| formula | space group | case | functional | remark | result | measured |
|---|---|---|---|---|---|---|
| ordered W0.5Mo0.5S2 | P-6m2, no. 187 | - | r2SCAN+rVV10 | - | calculated width of the largest electronic gap close to EF 0.902 eV; calculated HOMO-LUMO energy gap ΔEHL 0.902 eV | W0.5Mo0.5S2 (alloy, P63/mmc): band gap 1.4 eV (photoluminescence at ambient conditions) |
| ordered In0.5Al0.5P0.5As0.5(11-20) surface | P3m1, no. 156 | t_film = 8.2 Å | r2SCAN+D3(BJ) | - | ionization potential (IP) 5.72 eV | - |
| GaBP2 | R3m, no. 160 | - | DFT-LDA | - | isotropic shear modulus μ (Hill approximation) 84.06 GPa; E_Hill 203.4 GPa; elastic stiffness c11 222.3 GPa; elastic stiffness c12 54.36 GPa; elastic stiffness c13 53.00 GPa | - |
| ordered Ga0.5Al0.5N(11-20) surface | P3m1, no. 156 | t_film = 9.4 Å | HSE06@PBE | - | EA 2.94 eV | - |
| Mg2GaAl3O8 | R-3m | neutral Al vacancy, 28-atom cell, from the pure elements | r2SCAN+D3(BJ) | - | formation enthalpy 12.79 eV | - |
| Al5Mo | R-3c, no. 167 | neutral Mo antisite on the Al site (next to 10 Al and 2 Mo), Mo-rich limit, 48-atom supercell | DFT (PBE) | - | formation enthalpy 0.47 eV | - |
| orthorhombic barium chloride | Pnma, no. 62 | - | SevenNet-0 (machine-learned potential) | - | E_form -2.65 eV atom⁻¹ | formation enthalpy -855 kJ/mol, or -2.954 eV/atom (298 K) |
| magnesium antimonate | P4_2/mnm, no. 136 | neutral vacancy on the Mg sublattice, 36-atom supercell | LAK | doubtful: the moment doesn't fit the electron count, so bands are partly filled on this k-mesh | total spin magnetic moment of the cell 1.387 Bohr magnetons; largest on-site spin moment 0.445 Bohr magnetons | - |
| ditungsten boride(101) surface | I4/mcm, no. 140 | t_film = 3.6 Å | DFT (PBE) | - | density of states N(E) averaged over approximately EF ± 0.2 eV 0.709 states/eV per atom | - |
| NiPdGe2(010) surface | P2_1/m, no. 11 | t_film = 3.5 Å | DFT (PBEsol) | - | mean distance to the closest neighbouring atom 2.398 angstrom; z_max − z_min of the slab's atomic positions 2.680 angstrom; minimum interatomic distance 2.359 angstrom | - |
| YAlO3 | Imma | - | DFT (PBE) | - | E_form -3.31 eV atom⁻¹ | YAlO3 (perovskite, Pnma): formation enthalpy -1813.4 kJ/mol (298 K) |
| Ge2SiN4 | R3m | - | DFT (PBEsol) | - | E_form -0.41 eV atom⁻¹ | - |
| ordered Zr0.5Ti0.5SiGe | P2, no. 3 | - | MS2 | doubtful: it includes the strain energy of another functional's geometry | E_form -0.49 eV atom⁻¹ | - |
| ordered GeS0.5Te0.5 | Cm, no. 8 | - | PET-OMat-S (machine-learned potential) | - | E_form -0.14 eV atom⁻¹ | - |
| RuGeS | Pmn2_1, no. 31 | Mn at the Ru position, Mn doping level: 25% | r2SCAN meta-GGA | - | total spin magnetic moment of the cell 2.947 Bohr magnetons; largest on-site spin moment 3.118 Bohr magnetons | - |
| NiCoGeSi | Pmc2_1, no. 26 | - | DFT (PBE) | - | volume per atom 12.8 A^3/atom | - |